compound & space group & method & atomic volume [Å³ per atom] & observed \\
\hline
AuEr & Pm$\bar{3}$m, No. 221 & rev-vdW-DF2 & 22.1 & volume 22.08 Å³/atom (diffraction) \\
Cu$_{3}$PS$_{4}$ (copper thiophosphate) & Pmn2$_{1}$, No. 31 & DFT (r2SCAN) & 17.1 & volume 17.52 Å³/atom (diffraction) \\
Ba2GdInSe5 & Cmc21 & DFT (PBEsol) & 29.0 & volume 29.57 Å³/atom (153 K, diffraction) \\
1T-zirconium diselenide & P$\bar{3}$m1, No. 164 & OFR2 & 25.5 & - \\
C15 Cu$_{2}$Mg & - & optB88-vdW & 14.5 & volume 14.42 Å³/atom (diffraction) \\
orthorhombic lithium gallium selenide & - & PBE0 & 23.5 & volume 22.98 Å³/atom (diffraction) \\
Tl$_{2}$SeO$_{4}$ (thallium selenate) & Pnma, No. 62 & SCAN & 18.6 & volume 18.84 Å³/atom (291 K, diffraction) \\
Bi$_{4}$GeTe$_{7}$ & P$\bar{3}$m1, No. 164 & rev-vdW-DF2 & 33.5 & - \\
hexagonal perovskite Ba$_{5}$O$_{15}$Ta$_{4}$ & - & DFT (PBEsol) & 14.1 & volume 14.29 Å³/atom (298 K, diffraction) \\
PRbSe$_{6}$ & Pca2$_{1}$, No. 29 & HSEsol & 28.8 & volume 28.92 Å³/atom (293 K, diffraction) \\
P$_{2}$S$_{6}$Sn & R3, No. 146 & r2SCANh & 23.9 & - \\
In2Te3 & Imm2 & HSEsol & 35.2 & In2Te3 (F-43m): volume 35.18 Å³/atom (diffraction) \\
pyrite-type silicon diphosphide & - & PBE0 & 15.3 & volume 15.36 Å³/atom (diffraction) \\
In$_{3}$Ru & P4$_{2}$/mnm, No. 136 & HSE06+D3 & 21.4 & - \\
C14 Laves phase NbFe2 & P63/mmc & BLYP & 13.6 & - \\
L12 Rh$_{3}$Th & - & r2SCAN0 & 16.9 & volume 17.82 Å³/atom (diffraction) \\